First-principles data

| compound | symmetry | case | theory | calculated minimum direct band gap [eV] | observed |
|---|---|---|---|---|---|
| wurtzite gallium phosphide | #186 | at p = 2 GPa | HSE06 | 2.252 | GaP (P63mc): band gap 2.19 eV (nanostructure, film, 10 K, photoluminescence excitation) |